Calculated properties

- tetragonal AuGa2IrLa in P4/nmm, 193Ir Mössbauer spectrum: DFT (r2SCAN) quadrupole splitting (Ir) -1.13 mm/s, field gradient Vzz (Ir) -7.34 ×10²¹ V/m², field gradient's asymmetry (Ir) 0.00
- tetragonal AsGe2Sr5 in I4/mcm: DFT (r2SCAN) volume 32 Å³/atom
- GeTeSe in P1: r2SCAN+rVV10 rms displacement at 298 K (Ge, a) 0.112 Å, rms displacement at 298 K (Ge, b) 0.120 Å, rms displacement at 298 K (Ge, c) 0.139 Å, rms displacement at 298 K (Te, a) 0.130 Å, rms displacement at 298 K (Te, b) 0.140 Å, rms displacement at 298 K (Te, c) 0.136 Å
- Mn(SO4)2 in P-1: r2SCAN+U+rVV10 electrons per atom (filled shells, Mn 3d) 4.8, band centre from the valence band top (filled shells, Mn 3d) -4.28 eV, electrons per atom (filled shells, S 3p) 1.2, band centre from the valence band top (filled shells, S 3p) -6.17 eV, electrons per atom (filled shells, O 2p) 4.8, band centre from the valence band top (filled shells, O 2p) -3.05 eV
- Ca2Ge (100) on Ca4Bi2O (001): r2SCAN+rVV10 with HSE06 band edges (remark: this method missed its lab check) valence offset (film less substrate) -0.60 eV
- tetragonal BaMn2P2 in I4/mmm: DFT (r2SCAN) Neel temperature 382 K, mean field temperature 1070 K, magnon bandwidth 131 meV, slowest magnon speed 30 km/s; vs measured: Néel temperature 795 K (by magnetic susceptibility, on a single crystal)
- monoclinic F9PdPt2 in C2: DFT (r2SCAN) electron density of states mass 2.2 m_e, effective density of conduction states at 300 K 8.2e+19 per cm³, distance to the next conduction band of its spin 0.33 eV, distance to the conduction bottom of the other spin 0.14 eV, hole mass 19 m_e, hole density of states mass 9.4 m_e
- orthorhombic IrRhY2Zn in Imm2: DFT (r2SCAN) field gradient Vzz (Ir) -33.7 ×10²¹ V/m², field gradient's asymmetry (Ir) 0.80
- rhombohedral Sb2Se2Te in R-3m: HSE06+SOC undoped Seebeck coefficient (600 K) -106 μV/K, undoped Seebeck coefficient (900 K) -57 μV/K
- La2IrAgZn in P21/m, 193Ir Mössbauer spectrum: DFT (r2SCAN) quadrupole splitting (Ir) -5.56 mm/s, field gradient Vzz (Ir) -34.4 ×10²¹ V/m², field gradient's asymmetry (Ir) 0.55
- spinel iron chromium sulfide: DFT (r2SCAN) field gradient Vzz (S) 1.08 ×10²¹ V/m², field gradient's asymmetry (S) 0.29, quadrupole coupling size (S) 1.81 MHz, highest NQR line (S) 0.918 MHz
- Mn3AlO6 in P-1: r2SCAN+U nearest neighbours (Al–O) 1.78 Å, nearest neighbours (Mn–O) 1.82 Å
- monoclinic Au2BaGa5 in C2/m, 197Au Mössbauer spectrum: DFT (r2SCAN) quadrupole splitting (Au) 0.86 mm/s, field gradient Vzz (Au) 8.07 ×10²¹ V/m², field gradient's asymmetry (Au) 0.06
- tetragonal AlMn3Ti2 in P4/mmm: r2SCAN+SOC magnetic anisotropy constant -0.38 MJ/m³, magnetic anisotropy energy -0.069 meV per magnetic atom
- monoclinic Cl2Cs2H6O6Te in P2_1/c, negative charge carriers (e⁻): HSE06+SOC Seebeck coefficient at 600 K (doping 1e+21 per cm³) -35 μV/K
- hexagonal N3Sr3Ta in P6_3/m: r2SCAN shifted to the HSE06 gap direct absorption at 589 nm 20 per μm
- α-yttrium fluorosulfide, fluorine self-interstitial (F_{i}): hybrid DFT (HSE06) transition level above valence band (+1/-1) 1.86 eV, transition level below conduction band (+1/-1) 0.42 eV
- cubic Cl12Cu3Li4Rb in Im-3: hybrid DFT (HSE06) sizes of the largest moments within atomic spheres (Cu) 0.64 μB
- PbFCl-type strontium fluorochloride, terbium dopant on a strontium site (Tb_{Sr}): DD-RSH-CAM (remark: further charges may be stable; 4f levels left out) transition level below conduction band (0/-1) 0.30 eV
- V4Ge2CN in P-3m1: r2SCAN+SOC magnetic anisotropy constant -0.041 MJ/m³, magnetic anisotropy energy -0.012 meV per magnetic atom
- Ir (111)–LiF (001) interface: r2SCAN+rVV10 spacing 3.07 Å
- ScCr2C2 in Fddd: r2SCAN+SOC magnetic anisotropy constant 0.0041 MJ/m³, magnetic anisotropy energy 0.0007 meV per magnetic atom
- TiNi5Pt6 in C2/m: r2SCAN+SOC orbital moments (spins along [−0.07 0 1], Ti) -0.019 μB, orbital moments (spins along b, Ti) -0.023 μB
- tetragonal Be4SeTe3 in P-4m2: DFT (r2SCAN) (remark: signs depend on the cell's orientation) ions' part of the Pockels coefficient (r51) 0.86 pm/V, ions' part of the Pockels coefficient (r13) 0.78 pm/V
- orthorhombic Ir2TaW in Pmma: DFT (r2SCAN) field gradient Vzz (Ta) -0.83 ×10²¹ V/m², field gradient's asymmetry (Ta) 0.90, quadrupole coupling size (Ta) 63.6 MHz, highest NQR line (Ta) 12.4 MHz, field gradient's asymmetry (W) 0.50
- trigonal silver dicyanamide in P3_121, holes in the valence band: r2SCAN+SOC Seebeck coefficient at 600 K (doping 1e+18 per cm³) 820 μV/K, Seebeck coefficient at 600 K (doping 1e+19 per cm³) 621 μV/K, Seebeck coefficient at 600 K (doping 1e+20 per cm³) 424 μV/K, Seebeck coefficient at 600 K (doping 1e+21 per cm³) 231 μV/K
- orthorhombic AgAuBaSe2 in Cmme: HSE06+SOC undoped Seebeck coefficient (600 K) -35 μV/K
- PbI2 monolayer contacted by AuIn2 (111): r2SCAN+rVV10 with HSE06 band edges (remark: this method failed a lab check: a barrier's change between two contacts, against spectra) electron barrier -0.142 eV
- orthorhombic Cu3NbS2Se2 in Cmm2: DFT (r2SCAN) hole polaron mass 0.87 m_e
- monoclinic AgAl2Au3 in C2/m: DFT (r2SCAN) field gradient's asymmetry (Ag) 0.18
- orthorhombic AlGa2Ge2IrSc3 in Amm2, 193Ir Mössbauer spectrum: DFT (r2SCAN) quadrupole splitting (Ir) -0.90 mm/s, field gradient Vzz (Ir) -5.84 ×10²¹ V/m², field gradient's asymmetry (Ir) 0.13
- monoclinic CoCu5Ni4 in C2/m: r2SCAN+SOC orbital moments (spins along [−0.85 0 1], Co) 0.072 μB